| Crystal | Symmetry | Method | Result | lab value |
|---|---|---|---|---|
| rock-salt ScAs | - | a learned potential, at 300 K with vibrations, on a structure that the potential relaxed and DFT didn't | MLIP atomic volume at 300 K with phonon contributions 20.38 Å3/atom | volume = 20.39 Å³/atom (diffraction) |
| FeCo2 | I4/mmm | r2SCAN | E_f -0.1 eV/atom | - |